Compound & Space group & System & Method & Bulk modulus B$_0$ [GPa] & experiment \\
\hline
LaPtIn & P$\bar{6}$2m & - & DFT (PBE) & 86 & - \\
LiCoAl2 & Fm-3m & - & r2SCAN meta-GGA & 119 & - \\
rock salt lanthanum nitride & Fm$\bar{3}$m & - & DFT (PBE) & 122 & bulk modulus = 135.5 GPa (powder, high-pressure XRD) \\
YHg & Pm$\bar{3}$m & with the lattice vectors of CaHg & DFT (PBE) & 49 & - \\